Q: What does r2SCAN+U give for MoO₆W [P1̄]?
A: The ε(0) is 51.4.

Task: estimate the r2SCAN+rVV10 result for AgNbO3 [R3c].
Answer: ε(0) 55.2
As measured, AgNbO3 (Pbcm) has a static permittivity of 120 (powder, dielectric measurement at 1 MHz).

Task: estimate the r²SCAN result for O₄SnTi [Cmm2].
Answer: ε(0) 28.5

Q: What does r2SCAN+D4 give for ILi [Fm3̄m]?
A: The ε(0) is 17.0.
When it is measured, the static permittivity is 16.85.

Q: What does PBE0 give for LaNbO₆Zr [P312]?
A: The ε(0) is 29.9.

Q: What does r²SCAN give for KLuO₈W₂ [C2/c]?
A: The ε(0) is 13.0.

Q: What does r²SCAN give for Br₂O₆Sr [P2₁]?
A: The ε(0) is 6.2.

Q: What does r2SCANh give for AlIn₂N₃ [Cc]?
A: The ε(0) is 10.5.

Task: estimate the r²SCAN result for 10H-CSi [P3m1].
Answer: ε(0) 9.9
When CSi (α, P63mc) is measured, the static permittivity is 9.7 (static (0 Hz)).

Q: What does B3LYP give for NaO₃₂ScTi₁₅ [Pm]?
A: The ε(0) is 38.9.

Q: What does r2SCANh give for As₂Ga₂OSr [Pmn2₁]?
A: The ε(0) is 12.5.

Q: What does B3LYP give for O₈SnTi₃ [C2/m]?
A: The ε(0) is 15.3.